Computed values

Ag3In2BiO6 (silver indium bismuth oxide) (C2/m) by PBE => atomic volume 16.8 Å3/atom
rhombohedral Cl3Cr (R-3) by r2SCAN+rVV10 => atomic volume 21.9 Å3/atom; vs experiment: Cl3Cr (P3212): volume = 22.60 Å³/atom (diffraction)
Ti2VN3 (titanium vanadium nitride) (I4/mmm) by vdW-DF => atomic volume 9.7 Å3/atom
CsGaS2-mC16 by PBEsol => atomic volume 30.3 Å3/atom; vs experiment: volume = 30.83 Å³/atom (diffraction)
CHf2N4NbTa2 (Cm) by PBEsol => atomic volume 11.0 Å3/atom
InAl2GaO6 (indium aluminum gallium oxide) (R3) by PBE => atomic volume 10.0 Å3/atom
TaP (tantalum phosphide) (I4_1md) by PET-OMAD-S (machine-learned potential) => atomic volume 15.5 Å3/atom
S7SeSn4 (P3m1) by PBE+D3(BJ) => atomic volume 22.8 Å3/atom
Ge4Si5Sn3 (P31m) by PET-OMat-S (machine-learned potential) => atomic volume 25.3 Å3/atom
Rh2AgCu (P1) by PBEsol => atomic volume 13.9 Å3/atom
BInNP (P3m1) by PET-MAD-S 1.6 (machine-learned potential) => atomic volume 13.9 Å3/atom
MgZnSc4O8 (magnesium zinc scandium oxide) (F-43m) by SevenNet-l3i5 (machine-learned potential) => atomic volume 12.2 Å3/atom
Ge2O6Sn (C2/c) by SevenNet-l3i5 (machine-learned potential) => atomic volume 13.9 Å3/atom
CoAuSi2 (Pmc21) by PET-OMat-S (machine-learned potential) => atomic volume 14.2 Å3/atom
Li4AgCuSb2 (lithium silver copper antimonide) (R3m) by PBE => atomic volume 17.2 Å3/atom
Ta2NbMoC3 (Pm) by PET-OMat-S (machine-learned potential) => atomic volume 12.2 Å3/atom